Computed values

Within DFT-LDA, ScIn₃Ga₂N₆ [Cm, monoclinic] (remark: doubtful) is found to have a hole effective mass (harmonic mean over directions) of 1.234 m_e.

ordered Ge₀.₅Si₂Sn₀.₅C₂ [Imm2, orthorhombic] (ε_biax = +1.5% in the (001) plane) was studied in GGA-PBEsol, where its unit cell dimension a equals 3.321 angstrom, its length of lattice vector b equals 3.322 angstrom, its cell length c equals 24.02 angstrom, its calculated density equals 4.409 g/cm³, its average nearest-neighbour interatomic distance equals 1.994 angstrom and its shortest center-to-vertex distance in the Sn coordination polyhedron equals 2.144 angstrom.

Measurements on unstrained BaTiO3 (tetragonal, P4mm) find a smallest direct gap of 3.05 eV (single crystal, 298 K, from k^2 extrapolation, optical absorption edge). rhombohedral barium titanium oxide [R3m, rhombohedral] ([0001] axis strained uniaxially by -4.5%) was studied in PW91, where its calculated minimum direct band gap equals 2.577 eV.

BeLa2P2Te [P-6m2] was studied in GW (G0W0 from PBE), where its calculated band gap equals 2.19 eV.

PbMgSeTe [P3m1, trigonal] (P = 4.5 GPa) was studied in DFT-LDA, where its average volume per atom equals 29.8 Å³ per atom.

Ti₂Nb₃CrN₆ [P3m1, trigonal] (+2% axial strain along [112̄0] at fixed cross-section) was studied in GGA-PBEsol, where its DOS within ~0.4 eV of EF equals 0.442 states/eV per atom, its spin polarization around the Fermi energy equals -0.79 %, its largest local magnetic moment (spin contribution) equals 2.236 μB, its E(ε) − E(0) equals 6.069 meV/atom and its uniaxial stress (+ tensile, − compressive) equals 10.00 GPa.

When SiC (R3m) at ambient pressure is measured, the volume is 10.35 Å³/atom (diffraction). Within PET-MAD-S 1.6 (machine-learned potential), 4H-silicon carbide (P = 5 GPa) is found to have an average volume per atom of 10.1 Å³ per atom.

Within r2SCAN meta-GGA, Zn2SnSiO6 [R3] is found to have a unit cell dimension a of 5.069 angstrom, a cell length c of 13.26 angstrom, a calculated density of 6.306 g/cm³, an average nearest-neighbour interatomic distance of 1.863 angstrom, a shortest center-to-vertex distance in the Sn coordination polyhedron of 2.035 angstrom and a maximum distance from Sn to its first-shell neighbors of 2.106 angstrom.

A two-dimensional crystal of ordered Hf₀.₅Zr₀.₅SSe was studied in RPBE, where its calculated band gap equals 0.60 eV.

Within PBE+D3(BJ), Hg₂ZnSe₃ [C2, monoclinic] is found to have a hole effective mass (harmonic mean over directions) of 0.650 m_e.

silver plumbite (Ag₂PbO₂) [C2/c, monoclinic] was studied in HSE06@PBE, where its calculated minimum direct band gap equals 2.704 eV.

Within GGA-PBEsol, ordered Cd₀.₅Zn₀.₅S₀.₇₅Se₀.₂₅ [Cm, monoclinic] is found to have a unit cell dimension a of 14.89 angstrom, a length of lattice vector b of 3.995 angstrom, a cell length c of 6.921 angstrom, a calculated density of 4.836 g/cm³, an average nearest-neighbour interatomic distance of 2.386 angstrom and an interaxial angle β in the conventional cell of 117.7 deg.

ordered PtSn₀.₅Si₀.₅ [Pmn2₁, orthorhombic] was studied in r2SCAN meta-GGA, where its unit cell dimension a equals 3.601 angstrom, its length of lattice vector b equals 6.288 angstrom, its cell length c equals 6.111 angstrom, its calculated density equals 12.89 g/cm³, its average nearest-neighbour interatomic distance equals 2.538 angstrom and its shortest center-to-vertex distance in the Pt coordination polyhedron equals 2.453 angstrom.

Measurements on NbCo2 (Fd-3m) find a volume of 12.95 Å³/atom (diffraction). Within PET-OMat-S (machine-learned potential), C15 NbCo₂ [Fd3̄m, cubic] is found to have an average volume per atom of 12.6 Å³ per atom.

ordered Mg₀.₂Zn₀.₈O [Cm, monoclinic] was studied in SevenNet-l3i5 (machine-learned potential), where its Voigt–Reuss–Hill shear modulus equals 40.36 GPa and its Hill-averaged Young's modulus equals 109.7 GPa.

Within DFT-LDA, ordered WSe₀.₅Te₁.₅ [P6̄m2, hexagonal] is found to have an effective mass of electrons of 0.58 m_e.

Within PBE+D3(BJ), BiSb₃Se₄Te₂ [Pm, monoclinic] (ε_biax = -1.5% in the (001) plane) is found to have a maximum distance from Se to its first-shell neighbors of 2.914 angstrom and a (001) out-of-plane strain of 1.675 %.

Measurements on ZnS (P63mc) find a band gap of 3.91 eV (2H, 2 K, gap at Gamma). wurtzite zinc(II) sulfide was studied in PW91, where its calculated band gap equals 2.03 eV.

Within GGA-PBE, Ta3Si3C5 [Cm] (remark: doubtful: it includes the strain energy of another functional's geometry) is found to have a ΔEf of 0.09 eV per atom.

Within GFN1-xTB (tight binding), a two-dimensional crystal of NbW₂S₅Se is found to have a DOS within ~0.2 eV of EF of 0.633 states/eV per atom.

Within DFT-LDA, ordered Cd₀.₅Hg₀.₅S [P3m1, trigonal] ((101̄0)-plane biaxial strain: +2.4%, cell clamped out of plane) is found to have a lowest ω_opt(Γ) (< 0 if imaginary) of 35.02 cm^-1.

YIn₂GaO₆ [P6̄m2, hexagonal] was studied in GGA-PBE, where its elastic stiffness coefficient c33 equals 209.3 GPa, its elastic stiffness coefficient c44 equals 54.62 GPa, its Poisson's ratio (Hill) equals 0.357, its aggregate compressional wave velocity VP equals 5.835 km s⁻¹, its transverse sound velocity vt of the polycrystalline aggregate equals 2.754 km s⁻¹ and its θD from elastic constants equals 387.0 K.

Within vdW-DF-cx, NaLiFe2F6 [Amm2] (spins alternating (100) planes) is found to have a largest local magnetic moment (spin contribution) of 3.640 μB and an energy difference E − E(FM start) of -20.34 meV per Fe atom.

Within GFN1-xTB (tight binding), B₆N₅P [Cm, monoclinic] (ε_biax = -1% in the (010) plane) is found to have an average volume per atom of 6.8 Å³ per atom.